Simulation summary

When Al is calculated with PBEsol, the lattice constant a is 4.012 Å, the density is 2.775 g/cm³, the mean distance to the nearest neighbour is 2.837 Å and the shortest distance from Al to another atom is 2.837 Å. When it is measured, a = 4.05 Å (fcc, 298 K, X-ray diffraction) and the density is 2.7 g/cm³ (cast).

We ran PBE+U on Na2MnV2O7 (P-42_1m) and found that its volume is 16.0 Å³/atom.

When CuGaSe2 (I4_1/amd) is calculated with MACE-MPA-0 (machine-learned potential), the volume is 18.9 Å³/atom. Experiment gives CuGaSe2 (I-42d) a volume of 21.76 Å³/atom (293 K, diffraction).

When CdMnSe2 (R3m) is calculated with PW91, the largest spin moment on one atom is 4.290 μB.

When CdZnSn2O6 (R3) (-1.5% biaxial strain in the (10-10) plane) is calculated with SevenNet-l3i5 (machine-learned potential), the energy relative to the unstrained cell is 3.433 meV/atom and the mean in-plane stress, positive in tension is -2.923 GPa.

We ran HSEsol on LiMgPO4 (Pnma) and found that its calculated band gap is 7.42 eV.

We ran PET-OMat-S (machine-learned potential) on SnSi3C4 (P-43m) and found that its bulk modulus is 180 GPa.

We ran PBE on Ag6AlSb (Pmm2) and found that its volume is 18.6 Å³/atom.

We ran PET-OMAD-S (machine-learned potential) on rock-salt ZrN and found that its volume is 11.8 Å³/atom. Measurements on it find a volume of 11.99 Å³/atom (diffraction).

We ran PBE on epsilon-FeSi (P2_13) (at 12 GPa) and found that its lowest optical phonon at the zone centre (negative if imaginary) is 219.9 cm⁻¹.

We ran PBEsol on Pb3C2Ge (P3m1) and found that its density of states within about 0.2 eV of the Fermi level is 0.242 states/eV per atom.

When AlB2Sb3 (P-3m1) is calculated with LDA, the density of states within about 0.4 eV of the Fermi level is 0.365 states/eV per atom.

We ran PBEsol on Cd2Si2Sb3I3 (Cm) and found that its density of states within about 0.2 eV of the Fermi level is 0.340 states/eV per atom.

We ran GFN1-xTB (tight binding) on diamond-cubic Ge (Fd-3m) and found that its shear modulus (Hill average) is 33.34 GPa, its Young's modulus (Hill average) is 86.22 GPa, its elastic constant C11 is 104.5 GPa, its elastic constant C12 is 51.88 GPa, its elastic constant C44 is 39.04 GPa and its Poisson's ratio (Hill average) is 0.293. As measured, it has a shear modulus of 54.5 GPa (isotropic aggregate from single-crystal elastic data), a Young's modulus of 129 GPa, a C11 of 128.5 GPa (cubic, 298 K), a C12 of 47.9 GPa (diamond, single crystal), a C44 of 67 GPa (cubic, single crystal, 298 K, adiabatic) and a Poisson's ratio of 0.28.

We ran PBE on SnGeSi2Te8 (P3) and found that its density of states within about 0.4 eV of the Fermi level is 0.773 states/eV per atom.

When Au2Si (P63/mmc) is calculated with PET-OMAD-S (machine-learned potential) (remark: doubtful: it relaxed to a cell whose proportions differ from the given one's by over 8%), the energy of formation is 0.14 eV/atom.